Computed values

## rhombohedral HfNbCN [R3m]
LDA results
N(E) within ~0.4 eV of E$_{F}$: 0.307 states/eV per atom

## Si2CGe [P3m1], Ga substituting for Si (3-fold site), 1 in 18
LDA results
N(E) within ~0.4 eV of E$_{F}$: 0.161 states/eV per atom

## SnPtTe$_{4}$, (110) thin film, parent-cubic {100} orientation, with a thickness of about 11 Å
HSE06 results
remark: doubtful: this k-mesh is coarse for a metal
electron affinity χ: 4.72 eV

## cubic Mg$_{3}$ZnO$_{4}$ [Pm-3m]
HSEsol results
calculated width of the largest electronic gap close to E$_{F}$: 4.092 eV
calculated ε(lowest unoccupied) − ε(highest occupied): 4.092 eV

## monoclinic Y$_{2}$Sc$_{2}$InN$_{5}$ [C2/m]
r²SCAN+SOC results
calculated bandgap: 1.13 eV

## monoclinic InTaS$_{2}$Se$_{2}$ [P2$_{1}$/c], (001) face, 12.7 Å thin film
PBE results
remark: doubtful: it includes the strain energy of another functional's geometry
surface formation energy: 0.06 J m-2

## trigonal WMo$_{3}$Se$_{2}$Te$_{6}$ [P3m1], antimony-for-tellurium substitution (site 4 of 6), 1/18 substitution
rev-vdW-DF2 results
substitutional energy: 1.14 eV

## orthorhombic HfWO$_{4}$ [Pmn2$_{1}$], (010) face, 9.8 Å thin film
PET-OMAD-S (machine-learned potential) results
surface formation energy: 1.19 J m-2

## monoclinic In$_{3}$GaTeSe$_{3}$ [Cm], nanosheet, 1L nanosheet
PBEsol+D3(BJ) results
calculated minimum vertical band gap: 1.665 eV

## orthorhombic Ta$_{2}$V$_{2}$C$_{3}$N [Fmm2]
PBEsol results
atomic volume: 10.1 Å3/atom

## cubic SnS$_{2}$ [Fd-3m]
SevenNet-l3i5 (machine-learned potential) results
v$_{L}$ (polycrystal): 3.897 km/s
speed of sound (shear waves, polycrystal): 2.206 km/s
θ$_{D}$^el: 251.8 K

## orthorhombic HfSnO$_{4}$ [Pmma], nitrogen-for-oxygen substitution (next to 1 Hf and 1 Sn), 6.25% N doping
PBE0 results
calculated width of the largest electronic gap close to E$_{F}$: 3.594 eV
calculated ε(lowest unoccupied) − ε(highest occupied): 3.594 eV
net μ$_{spin}$ per cell: 1 Bohr magnetons
maximum local spin moment: 0.600 Bohr magnetons

## tetragonal ZrOSe [P4/nmm], (100) face, 7.3 Å thin film
PBE results
valence band maximum below the vacuum level: 5.09 eV

## Ge2SiC [P-4m2], neutral Ge-on-Si antisite, 32-atom cell
PBEsol results
N(E) within ~0.4 eV of E$_{F}$: 0.099 states/eV per atom

## tetragonal BaMn$_{2}$Sb$_{2}$ [I4/mmm]
LDA results
remark: not the ground state
N(E) within ~0.2 eV of E$_{F}$: 1.077 states/eV per atom
spin polarisation near the Fermi level: -25.67 %
maximum local spin moment: 3.115 Bohr magnetons
experiment: ordered moment = 3.83 μB (for Mn, at 6 K, by neutron diffraction, on a single crystal)

## monoclinic Hf$_{3}$S$_{4}$Se$_{2}$ [Cm], nanosheet, 1L nanosheet
LDA results
calculated minimum vertical band gap: 0.856 eV

## chalcopyrite AgGaSe$_{2}$, (110) face, 6.3 Å thin film
LDA results
remark: doubtful: it includes the strain energy of another functional's geometry
surface formation energy: 0.44 J m-2

## SiSn [P3m1], (11-20) surface, 8.5 Å film, hydrogen-capped
r²SCAN results
remark: doubtful: it includes the strain energy of another functional's geometry
excess energy per unit surface area vs. the bulk and free H$_{2}$ molecules: 0.299 J m-2

## Pt4GeSi [C2/m], (100) surface, 6.6 Å film
PBE results
remark: doubtful: it includes the strain energy of another functional's geometry
surface formation energy: 1.27 J m-2

## theta-Al2O3 [C2/m], (100) surface, 17.4 Å film
HSE06@PBE results
calculated minimum vertical band gap: 6.273 eV
experiment: bulk Al2O3 (α, R-3c): band gap = 8.8 eV (direct)

## AuCu3-type ScIn$_{3}$ [Pm-3m]
PBEsol results
unit-cell parameter a: 4.454 Å
volumetric mass density: 7.321 g/cc
mean nearest-neighbour distance: 3.149 Å
minimum distance between any two atoms: 3.149 Å
experiment: a = 4.477 Å (Cu3Au type)

## orthorhombic SiGeO$_{4}$ [C222$_{1}$]
PBEsol results
volumetric mass density: 3.113 g/cc
mean nearest-neighbour distance: 1.649 Å
unit-cell parameter a: 7.076 Å
lattice constant b: 7.081 Å
c: 7.014 Å
Si–neighbour distance averaged over the 4 closest atoms: 1.631 Å

## MoSeTe [P63mc], sheet, 3 layers
PBE results
remark: doubtful
valence band maximum below the vacuum level: 5.47 eV

## tetragonal CuBiOTe [P4/nmm], (100) face, 4.0 Å thin film
PBEsol results
vacuum work function: 3.70 eV